Calculated properties

DFT-PBEsol predicts that ScAu2Al (Fm-3m) has a volume of 17.2 Å³/atom.
DFT (r2SCAN) predicts that tetragonal BaIn2Al2 intermetallic (I4/mmm) has a volume of 26.6 Å³/atom.
DFT (r2SCAN) gives Ta4GeB (P4/mcc) a volume of 15.1 Å³/atom.
r2SCAN+rVV10 gives Sc4SiTe3 (P2/c) a volume of 24.1 Å³/atom.
DFT (r2SCAN) gives Ti3Bi (Cmcm) a volume of 18.8 Å³/atom.
DFT (r2SCAN) gives hexagonal LaNi2Rh3 intermetallic (P6/mmm) a volume of 16.0 Å³/atom.
optB86b-vdW gives monoclinic Ho3SnTe2 (holmium tin telluride) (C2/m) a volume of 28.7 Å³/atom.
As measured, Ga2O3 (C2/m) has a volume of 10.44 Å³/atom (273 K, diffraction). DFT (r2SCAN) predicts that kappa-Ga2O3 has a volume of 10.2 Å³/atom.
DFT (r2SCAN) predicts that monoclinic NaAgGa2O4 (sodium silver gallium oxide) (P21) has a volume of 13.4 Å³/atom.
r2SCAN+rVV10 predicts that Mg2CdSe3 (Cc) has a volume of 26.8 Å³/atom.
r2SCAN+rVV10 predicts that tetragonal Ba3Sn2 intermetallic (P43212) has a volume of 39.3 Å³/atom.
rev-vdW-DF2 predicts that GeAs3Se6 (R3) has a volume of 26.9 Å³/atom.